First-principles data

DFT-PBEsol run on AlNi8 (I4/mmm) finished: lowest optical phonon at the zone centre (negative if imaginary) = 186.2 cm⁻¹
DFT (LDA) run on Cu2In2Sb (C2/m), (100) surface, 8.6 Å film (remark: doubtful: it includes the strain energy of another functional's geometry) finished: surface energy = 0.62 J/m2
optPBE-vdW run on (100)-oriented Zn4RuLa2 surface (P4/nmm), 10.6 Å thick finished: work function = 3.89 eV
HSE06+D3(BJ) run on orpiment (As2S3) (P21/c), Bi on the As site (Bi(As)) (site 2 of 2), 1 out of 16 finished: calculated widest gap near the Fermi level = 2.588 eV, calculated gap between filled and empty levels = 2.588 eV; vs observed: undoped As2S3 (monoclinic alpha (orpiment), P21/c): band gap 2.7 eV (optical absorption)
DFT-PBEsol run on CrCdO6I (P312) (remark: not the ground state; doubtful: the moment doesn't fit the electron count, so bands are partly filled on this k-mesh) finished: density of states within about 0.4 eV of the Fermi level = 0.293 states/eV per atom, spin polarisation near the Fermi level = 80.78 %, largest spin moment on one atom = 2.263 μB
DFT (r2SCAN) run on Zr2Ta2WC5 (C2/m), Ti substituting for Zr, 1 in 6 finished: density of states within about 0.4 eV of the Fermi level = 0.270 states/eV per atom
vdW-DF2 run on SnMgGe2O6 (R3), 2D slab, 2-layer (remark: doubtful) finished: ionization energy = 5.67 eV
BLYP run on Al3AgAs2Te2 (P-4m2), I on the Te site (I(Te)), 1 out of 8 (remark: doubtful: it includes the strain energy of another functional's geometry) finished: substitution energy = 1.22 eV
DFT (r2SCAN) run on Zn2HgCdTe4 (Amm2), neutral interstitial Cu atom (Cu(i)), 32-atom host supercell finished: largest shift of a host atom = 0.173 Å
DFT-PBEsol run on TiHfSe2Te2 (Cm), 2D slab, 2-layer (remark: doubtful) finished: work function = 5.13 eV
DFT (r2SCAN) run on (010)-oriented Cu2Ag7 surface (P-1), 9.6 Å thick finished: work function = 4.08 eV
DFT-PBEsol run on super-Cmcm InSb, Ti on the In site (Ti(In)) (site 1 of 2), 1 out of 12 finished: lattice constant a = 5.985 Å, lattice constant b = 6.133 Å, lattice constant c = 17.34 Å, mean distance from the doped site to its 8 nearest neighbours = 3.066 Å, change in volume per atom = -2.648 %
DFT-PBEsol run on Cr5Nb3N4 (P4mm), vanadium on the Cr site (site 2 of 5), 1 out of 20 (remark: doubtful) finished: substitution energy = -0.43 eV
TM run on Al4GaIn2P7 (Imm2), neutral Al-on-In antisite (Al(In)), 28-atom host supercell, chemical potentials taken from the elemental phases (remark: doubtful: it includes the strain energy of another functional's geometry) finished: defect formation energy = -0.69 eV
hybrid DFT (HSE06) run on Zr5Ge4 (P63/mcm), neutral vacancy on the Ge sublattice (V(Ge)) (8-fold site), 36-atom host supercell finished: density of states within about 0.4 eV of the Fermi level = 0.406 states/eV per atom
r2SCAN+SOC run on (110)-oriented AgIrZrSc surface (F-43m), 9.3 Å thick finished: work function = 3.88 eV